With r²SCAN+D3(BJ), we obtain for WReS3Te (space group P3m1) a cell volume per atom of 19.2 Å3/atom.

Calculations on YSi2NbO8 (space group I-4m2) with PET-OMAD-S (machine-learned potential) yield a polycrystalline shear modulus in the Voigt-Reuss-Hill approximation of 91.00 GPa, an E_Hill of 237.1 GPa, a C11 of 373.0 GPa, a C12 of 53.46 GPa, a C13 of 131.6 GPa and a C33 of 457.8 GPa.

With HSE06, we obtain for AlBN2 (space group R3m) (+0.75% strain applied along the [0001] axis) a computed energy gap of 4.15 eV.

Calculations on NiAs-type AlAs with SCAN yield a cell volume per atom of 18.0 Å3/atom. When AlAs (F-43m) is measured, the volume is 22.67 Å³/atom (diffraction).